compound & symmetry & case & method & result & observed \\
\hline
Bi2Co3S2 & I213 & - & r2SCAN+rVV10 & formation energy -0.17 eV/atom & - \\
AgTaO3 (silver tantalate) & R-3 & - & r2SCAN & shear modulus 15.9 GPa; Young's modulus 45.4 GPa & - \\
half-Heusler ScAuSn & F-43m & - & r2SCAN & formation energy -0.85 eV/atom & - \\
FeSi-type OsSi & P213 & compare: mixture & LDA & volume in LDA 13.15 Å³ per atom; formation energy in LDA -0.400 eV per atom & volume 13.22 Å³/atom (diffraction), formation enthalpy -65.2 kJ/mol (298 K) \\